r2SCAN+rVV10 predicts that the polar Pca2₁ phase of Hf0.5Zr0.5O2 with 3.12 cat.% Sr and compensating vacancies on 1.56% of O sites ((001) film, biaxial strain ε = -1%, one quasi-random cation arrangement in a Zr16Hf15SrO63 cell) (remark: not checked against measurements) has a unit-cell dimension a of 5.209 angstrom, a lattice parameter b of 4.996 angstrom and a lattice constant c of 5.120 angstrom.
r2SCAN meta-GGA predicts that Sc3NiC4 [No. 71] (c > b > a) has a length of lattice vector a of 3.444 angstrom, a b of 4.354 angstrom and a lattice parameter c of 11.846 angstrom. When it is measured, a = 3.411, b = 4.391, c = 11.923 Å (single crystal, single-crystal X-ray diffraction, on the paper's own axes).
r2SCAN+rVV10 predicts that perovskite CaTiO3 with 2 Hf for Ti in 8 formula units (one quasi-random cell, stress-free, space group P21, pseudocubic axes a ≤ b ≤ c) (remark: not checked against measurements) has a length of lattice vector a of 3.850 angstrom, a b of 3.856 angstrom, a lattice parameter c of 3.862 angstrom, a V/Z of 57.33 Å³, an average bond angle at the anions bridging octahedra of 151.7 ° and a maximum deviation of the cell angles from 90° of 1.2 °.
GGA-PBEsol gives Hf2Pd [I4/mmm] a length of lattice vector a of 3.256 angstrom and a lattice parameter c of 10.655 angstrom. Experiment gives it a = 3.251, c = 11.061 Å (X-ray powder diffraction).
GGA-PBEsol gives rutile TiO2 with 2 Nd for Ti and 1 O vacancy in 16 formula units (lowest arrangement found, stress-free, space group P1, the ideal rutile cell's axes a ≤ b) (remark: not checked against measurements; the rutile cell is partly reconstructed; the rutile cell can't hold a distortion that may lower it) a length of lattice vector a of 4.637 angstrom, a b of 4.708 angstrom, a lattice parameter c of 3.075 angstrom, a V/Z of 33.48 Å³ and a maximum deviation of the cell angles from 90° of 3.8 °.
DFT-LDA predicts that Ca/Si co-substituted wurtzite AlN with cation-site fractions of 16.7% Ca and 16.7% Si ((0001) film, biaxial strain ε = -3%, one quasi-random cation arrangement in an Al32Ca8Si8N48 cell) (remark: not checked against measurements) has a unit-cell dimension a of 3.067 angstrom and a lattice constant c of 5.143 angstrom.
GGA-PBEsol gives the polar Pca2₁ phase of ZrO2 with 6.25 cat.% Dy and compensating vacancies on 1.56% of O sites (no applied stress, one SQS realization with cell contents Zr30Dy2O63) (remark: not checked against measurements) a unit-cell dimension a of 5.268 angstrom, a lattice parameter b of 5.067 angstrom and a lattice constant c of 5.100 angstrom.
r2SCAN meta-GGA predicts that Se-doped wurtzite Zn0.67Mg0.33O (2.08% anion substitution) (no applied stress, one SQS realization with cell contents Zn32Mg16O47Se) (remark: not checked against measurements) has a unit-cell dimension a of 3.263 angstrom and a lattice constant c of 5.196 angstrom.
r2SCAN+rVV10 gives perovskite SrTiO3 with 4 Ca for Sr in 8 formula units (one quasi-random cell, (110) film at -2% biaxial strain, space group Pm, pseudocubic axes a ≤ b) (remark: not checked against measurements; for one orientation of the dopants) a length of lattice vector a of 3.838 angstrom, a b of 3.875 angstrom, a lattice parameter c of 3.790 angstrom and a V/Z of 56.34 Å³.
HSE06 hybrid DFT predicts that Ca/Hf co-substituted wurtzite AlN with cation-site fractions of 25% Ca and 25% Hf (no applied stress, one SQS realization with cell contents Al24Ca12Hf12N48) (remark: not checked against measurements) has a unit-cell dimension a of 3.421 angstrom and a lattice constant c of 5.154 angstrom.
r2SCAN+rVV10 gives erbium-doped GaN, rocksalt phase, doping level 4.17% of cation sites (no applied stress, one SQS realization with cell contents Ga46Er2N48) (remark: not checked against measurements) a unit-cell dimension a of 4.244 angstrom.
r2SCAN meta-GGA gives wurtzite Al0.67Sc0.33N with Ge on 12.5% of the cation sites and compensating vacancies on 4.17% of the cation sites (stress-free, one quasi-random Al24Sc16Ge6N48 cell) (remark: not checked against measurements) a unit-cell dimension a of 3.275 angstrom and a lattice constant c of 5.034 angstrom.
GGA-PBEsol predicts that HfO2:Si (polar orthorhombic, Pca2_1) with Si on 3.12% of cation sites and 1.56% of O sites vacant, the vacancies uncompensated (no applied stress, one SQS realization with cell contents Hf31SiO63) (remark: not checked against measurements) has a unit-cell dimension a of 5.229 angstrom, a lattice parameter b of 5.000 angstrom and a lattice constant c of 5.014 angstrom.
GGA-PBEsol gives rutile-type TiO2 with 5 Zr substituted for Ti per 8 formula units (a single stress-free quasirandom cell of Imm2 symmetry, ideal rutile axes ordered so that a ≤ b) (remark: not checked against measurements) a length of lattice vector a of 4.774 angstrom, a b of 4.774 angstrom, a lattice parameter c of 3.129 angstrom, a V/Z of 35.65 Å³ and a maximum deviation of the cell angles from 90° of 0.6 °.
GGA-PBEsol predicts that nonpolar layered hexagonal GaN in which the layers are held flat and scandium substitutes for 50% of all cations while occupying only alternate basal layers (no applied stress or strain, modeled with a Ga24Sc24N48 cell) has a unit-cell dimension a of 3.535 angstrom and a lattice constant c of 4.472 angstrom.
HSE06 hybrid DFT gives P-doped wurtzite Al0.67Sc0.33N (2.08% anion substitution) (no applied stress, one SQS realization with cell contents Al32Sc16PN47) (remark: not checked against measurements) a unit-cell dimension a of 3.281 angstrom and a lattice constant c of 5.002 angstrom.
DFT-LDA gives layered hexagonal phase of AlN with a boron cation fraction of 12.5%, constrained to stay flat (no applied stress, one SQS realization with cell contents Al42B6N48) (remark: not checked against measurements) a unit-cell dimension a of 3.147 angstrom and a lattice constant c of 4.336 angstrom.
r2SCAN+rVV10 predicts that w-AlN:Lu with Lu at 33.3% of cation sites ((0001) film, biaxial strain ε = +1%, one quasi-random cation arrangement in an Al32Lu16N48 cell) (remark: not checked against measurements) has a unit-cell dimension a of 3.344 angstrom and a lattice constant c of 5.052 angstrom.
r2SCAN meta-GGA gives the polar Pca2₁ phase of Hf0.5Zr0.5O2 with 6.25 cat.% Ca and compensating vacancies on 3.12% of O sites ((001) film, biaxial strain ε = +2%, one quasi-random cation arrangement in a Hf15Zr15Ca2O62 cell) (remark: not checked against measurements) a unit-cell dimension a of 5.378 angstrom, a lattice parameter b of 5.158 angstrom and a lattice constant c of 5.060 angstrom.
DFT-LDA predicts that yttrium-doped zinc blende Al0.75Sc0.25N, 4.17 at.% on the cation sublattice (no applied stress, one SQS realization with cell contents Al34Sc12Y2N48) (remark: not checked against measurements) has a unit-cell dimension a of 4.492 angstrom.
r2SCAN+rVV10 predicts that the perovskite compound BaTiO3 ((001)-oriented film under -3% biaxial strain, space group P4mm, pseudocubic setting with a ≤ b) (remark: not checked against measurements) has a length of lattice vector a of 3.885 angstrom, a b of 3.885 angstrom, a lattice parameter c of 4.205 angstrom, a V/Z of 63.48 Å³ and an average bond angle at the anions bridging octahedra of 172.0 °.
DFT-LDA gives polar o-Hf0.5Zr0.5O2 with 12.5% of the cations replaced by Te (no applied stress, one SQS realization with cell contents Hf14Zr14Te4O64) (remark: not checked against measurements) a unit-cell dimension a of 5.249 angstrom, a lattice parameter b of 5.028 angstrom and a lattice constant c of 5.030 angstrom.
GGA-PBEsol predicts that rock salt GaN with Mg on 8.33% of the cation sites and Zr on 8.33% of the cation sites (stress-free, one quasi-random Ga40Mg4Zr4N48 cell) (remark: not checked against measurements) has a unit-cell dimension a of 4.271 angstrom.
r2SCAN meta-GGA gives AlB2-type yttrium diboride a length of lattice vector a of 3.299 angstrom and a lattice parameter c of 3.866 angstrom. As measured, YB2 (P6/mmm) has a = 3.29, c = 3.835 Å (diffraction).